Calculated properties

Ni₃Ir (Pmm2) by BLYP → density of states within about 0.2 eV of the Fermi level 1.784 states/eV per atom, mean Fermi velocity 1.804 10⁵ m/s, spin polarisation near the Fermi level -47.12 %, largest spin moment on one atom 0.742 μB
trigonal Te (P3121), +1.5% shear strain between [1-100] and [0001] by HSE06 → calculated band gap 0.30 eV; vs measured: unstrained Te (hexagonal, P3121): band gap 0.33 eV
YLaO₃ (P3m1), -0.75% strain applied along the [0001] axis by PBEsol (remark: without LO-TO splitting) → top optical phonon 496 cm-1
Mo by SCAN → density of states within about 0.2 eV of the Fermi level 0.554 states/eV per atom, mean Fermi velocity 8.318 10⁵ m/s
CdCrTe₂ (R3m) by PBE → volume 33.2 Å³/atom
MoNbSe₄ (Cm), +0.75% strain applied along the [100] axis by r²SCAN+D3(BJ) → calculated band gap 0.00 eV
Ni₂RhTi (P6₃/mmc) by PBE → net moment 0.00 μB/atom
CdI2-type MgI₂ by r²SCAN+D3(BJ) → bulk modulus 17 GPa
Al₂PAs (R3m), pressure: 8 GPa by PBEsol → mean electron mass 0.29 m_e
Hf2SiN4 (Fd-3m), +3% biaxial strain in the (111) plane by PBEsol → volume 11.8 Å³/atom
Ni₆TaHf (P-6m2) by LDA (VWN) → density of states within about 0.2 eV of the Fermi level 0.466 states/eV per atom
tetragonal InTlTe₂ (I4/mcm) by r2SCAN → volume 34.1 Å³/atom; vs measured: volume 32.28 Å³/atom (diffraction)
AlCdCuSc (F-43m) by PET-OMat-S (machine-learned potential) (remark: without LO-TO splitting) → top optical phonon 279 cm-1
Pd₄GeSi (C2/m), -3.6% biaxial strain parallel to (001), zero out-of-plane strain by PBEsol → mean distance to the nearest neighbour 2.397 Å, shortest distance from Pd to its first shell of neighbours 2.383 Å, longest distance from Pd to its first shell of neighbours 3.050 Å
ScAg2Mg (Fm-3m), -2.4% biaxial strain in the (110) plane by PET-OMAD-S (machine-learned potential) → volume 17.8 Å³/atom
GeSi₂ (Imm2), under biaxial strain of +1.6% in the (001) plane by Tersoff (force field) → volume 21.2 Å³/atom